First-principles data

(11-20)-oriented HfSi surface (space group P63/mmc), 7.5 Å film by DFT-PBEsol (remark: doubtful) -> DOS near E_F (about ±0.2 eV) 0.425 states/eV per atom
Mn2TeSe (space group R-3m) by PBE+U -> largest local magnetic moment (spin contribution) 4.433 μB
m-HfO2, W_Hf center, 1 in 8 by DFT-PBE (remark: doubtful) -> largest local magnetic moment (spin contribution) 0.849 μB
Si2CGe (space group P3m1), neutral Ge_C center (site 2 of 2), 32-atom cell, from the pure elements by DFT-PBE (remark: doubtful: it includes the strain energy of another functional's geometry) -> defect formation enthalpy ΔH_f 0.65 eV
γ-TiAl (space group P4/mmm) by DFT-PBE -> DOS near E_F (about ±0.4 eV) 0.887 states/eV per atom
Cs3RbO4 (space group C2) by RPBE -> direction-averaged hole mass m_h (harmonic mean) 2.528 m_0, highest phonon frequency at q = 0 for the cell used in the calculation 739.0 cm^-1, ΔE_mix vs. Immm CsO and Immm RbO 3.617 meV per atom
(10-10)-oriented CoNi2Si6 surface (space group P-3m1), 6.6 Å film by DFT-PBE -> DOS near E_F (about ±0.2 eV) 0.542 states/eV per atom
(11-20)-oriented CuPt-ordered InGaP2 surface (space group R3m), 6.0 Å film by HSE06@PBE -> calculated VBM–CBM gap 1.20 eV; vs observed: bulk Ga0.5In0.5P (CuPt-ordered, R3m): band gap 1.85 eV (298 K, ordered alloy, smallest gap observed)
PTeAsSe2 (space group Cm), two-dimensional (2D) nanosheet, 1 layer by PBE+D3(BJ) (remark: doubtful) -> conduction band minimum below the vacuum level 4.37 eV
(010)-oriented TiMo2 surface (space group Fmmm), 9.1 Å film by DFT-PBE -> average nearest-neighbor distance 2.687 Å, extent of the slab's atomic coordinates along the surface normal 6.869 Å, shortest interatomic contact 2.639 Å
(11-20)-oriented SnHfGe2 surface (space group R3m), 8.7 Å film by PET-OMat-S (machine-learned potential) (remark: doubtful: the cells may differ in a second way, such as a distortion that only some of them made, so their differences needn't come from the stated change) -> E_surf -0.30 J/m²
HfGeTiSiO8 (space group I-4m2) by DFT-PBEsol -> D_calc 5.772 g/cm^3, average nearest-neighbor distance 1.781 Å, lattice parameter a 6.511 Å, c-axis length 6.176 Å, mean bond length at the Si site for 4-fold coordination 1.663 Å, mean bond length at the Ti site for 4-fold coordination 1.788 Å
Ca2ZnN2 (space group I4/mmm), neutral H_i center, 25-atom cell, from the pure elements by SevenNet-l3i5 (machine-learned potential) -> defect formation enthalpy ΔH_f -0.55 eV
MoSeS (space group C2/m), two-dimensional (2D) nanosheet, 2 layers by PBE+D3(BJ) -> cleavage energy 0.56 J/m²
TiSiO4 (space group Cmmm) by DFT-PBE -> lattice parameter a 6.294 Å, b lattice parameter 6.360 Å, c-axis length 2.802 Å, D_calc 4.143 g/cm^3, average nearest-neighbor distance 1.840 Å, shortest interatomic contact 1.819 Å
HfSnS4 (space group C2/m), two-dimensional (2D) nanosheet, 2 layers by DFT-PBEsol -> conduction band minimum below the vacuum level 6.43 eV
γ-GaSe, two-dimensional (2D) nanosheet, 2 layers by r2SCAN+D3(BJ) -> ionization potential 5.73 eV; vs observed: GaSe (P-6m2): ionisation energy 5.4 eV (ultraviolet photoemission in ultrahigh vacuum)
(010)-oriented Rb2Pd3Se4 surface (space group Fddd), 8.3 Å film by DFT-PBEsol -> average nearest-neighbor distance 2.638 Å, extent of the slab's atomic coordinates along the surface normal 6.875 Å, shortest interatomic contact 2.365 Å
HfTiTe4, neutral v_Ti center in a sheet, 36-atom cell, from the pure elements by rev-vdW-DF2 (remark: doubtful: it includes the strain energy of another functional's geometry) -> defect formation enthalpy ΔH_f 3.74 eV
Li2TaNbO6 (space group R3), neutral v_Ta center, 40-atom cell by PW91 -> total magnetic moment per cell 5 μB, largest local magnetic moment (spin contribution) 0.925 μB
Pt3Se2Te4 (space group Cm) by DFT-PBE -> DOS near E_F (about ±0.2 eV) 0.337 states/eV per atom
(11-20)-oriented In3Al2AsSb4 surface (space group R3m), 8.9 Å film by PBE+D3(BJ) -> ionization potential 4.71 eV
(110)-oriented Ta2O5 surface (space group Cmmm), 3.7 Å film by DFT-PBEsol -> average nearest-neighbor distance 1.887 Å, extent of the slab's atomic coordinates along the surface normal 2.333 Å, shortest interatomic contact 1.819 Å
(10-10)-oriented SrCa2F6 surface (space group P-3m1), 10.2 Å film by PW91 -> conduction band minimum below the vacuum level 0.68 eV